Experiment gives NiCN2 (P63/mmc) a volume of 9.98 Å³/atom (293 K, diffraction). Calculations on NiCN2 (Cmcm) with DFT (r2SCAN) yield a volume of 9.8 Å³/atom.
With DFT (r2SCAN), we obtain for orthorhombic Pt10GaPb (No. 47) a formation energy of -0.16 eV/atom.
Calculations on orthorhombic C2H6Cl5SeTa (No. 36) (-2% biaxial strain in the (001) plane) with r2SCANh yield a calculated band gap of 3.20 eV.
With DFT (LDA), we obtain for orthorhombic NpBi2 (No. 64) a density of states within about 0.4 eV of the Fermi level of 2.650 states/eV per atom, a spin polarisation near the Fermi level of 84.20 % and a largest spin moment on one atom of 3.732 μB.
With DFT (r2SCAN), we obtain for HfZrIr2Co2Pb2 (P-4m2) (remark: doubtful: it relaxed to a cell whose proportions differ from the given one's by over 8%) a density of states within about 0.2 eV of the Fermi level of 0.089 states/eV per atom, a spin polarisation near the Fermi level of 98.37 %, a shear modulus (Hill average) of 51.86 GPa, a Young's modulus (Hill average) of 141.1 GPa, an elastic constant C11 of 256.4 GPa and an elastic constant C12 of 99.80 GPa.
Calculations on rhombohedral CaZnCdSO6 (No. 146) with DFT (r2SCAN) (remark: doubtful: the cells may differ in a second way, such as a distortion that only some of them made, so their differences needn't come from the stated change) yield a volume of 10.7 Å³/atom.
Calculations on orthorhombic Hf3ZrO8 (No. 38) (+1% biaxial strain in the (001) plane) with TM yield an energy relative to the unstrained cell of 3.732 meV/atom and a mean in-plane stress, positive in tension of 5.733 GPa.
With r2SCAN+D3(BJ)-ATM, we obtain for monoclinic C18H8N4O2 (No. 12) (remark: doubtful) a hole mass (harmonic mean over directions) of 1.955 m_e.
With HSE03, we obtain for orthorhombic Ta5Rh (No. 65) (+3% uniaxial strain along [100], other dimensions held) a density of states within about 0.2 eV of the Fermi level of 0.624 states/eV per atom, an energy relative to the unstrained cell of 14.03 meV/atom and a uniaxial stress, positive in tension of 8.355 GPa.
With DFT (PBEsol), we obtain for monoclinic RbAlP (No. 12) a transverse speed of sound in a polycrystal of 2.559 km/s and an elastic Debye temperature of 287.7 K.
Calculations on K2AgAuCl5F (Fmm2) with hybrid DFT (HSE06) yield a calculated band gap of 1.74 eV.
Calculations on orthorhombic MgCdZn3Se5 (No. 44) with TASK yield an electron effective mass of 0.19 m_e.
With DFT (r2SCAN), we obtain for tetragonal Zr2MnZn (No. 123) (at 2.5 GPa) a density of states within about 0.2 eV of the Fermi level of 0.751 states/eV per atom and a mean Fermi velocity of 3.364 10⁵ m/s.
With DFT (PBEsol), we obtain for ZrRuCoGe (P-43m) a density of states within about 0.4 eV of the Fermi level of 0.493 states/eV per atom, a spin polarisation near the Fermi level of 13.37 %, a largest spin moment on one atom of 0.749 μB and an energy relative to the F-43m order of -39.66 meV/atom.
Calculations on LuScSi (I4/mmm) with BEEF-vdW yield a formation energy of -0.60 eV/atom.
With HSE06+D3, we obtain for monoclinic C8H4Sb2 (No. 14) a density of 2.334 g/cm³, a mean distance to the nearest neighbour of 1.279 Å, a lattice constant a of 4.947 Å, a lattice constant b of 9.935 Å, a lattice constant c of 11.02 Å and a β of the conventional cell of 115.4 °.
Calculations on BaSrO2 (P4/mmm) with MACE-MPA-0 (machine-learned potential) yield a formation energy of -2.68 eV/atom.
Calculations on La4NiPt3Sn2 (Cm) (+1% biaxial strain in the (010) plane) with v2-sregTM yield a density of states within about 0.2 eV of the Fermi level of 0.678 states/eV per atom.
Calculations on tetragonal Cu2CdSiS4 (No. 121) with AK13 yield an electron effective mass of 0.34 m_e.
Calculations on ZrVCu2Ge4 (P4mm) with DFT (r2SCAN) yield a density of states within about 0.2 eV of the Fermi level of 0.243 states/eV per atom, a shear modulus (Hill average) of 83.24 GPa, a Young's modulus (Hill average) of 206.7 GPa, an elastic constant C11 of 234.3 GPa, an elastic constant C12 of 87.99 GPa and an elastic constant C13 of 89.46 GPa.
With LC-ωPBE, we obtain for monoclinic C10H8N2S2 (No. 14) (at 1.5 GPa) a calculated smallest direct gap of 8.658 eV.
Calculations on tetragonal Ti7Bi (No. 139) with TASK yield a calculated band gap of 0.00 eV.
With hybrid DFT (HSE06), we obtain for rhombohedral MgCd2Hg2S5 (No. 160) (at 4 GPa) a calculated smallest direct gap of 1.541 eV.
Calculations on rhombohedral Sc4Pd3In (No. 166) with PET-OMat-S (machine-learned potential) yield a lowest optical phonon at the zone centre (negative if imaginary) of 25.11 cm⁻¹.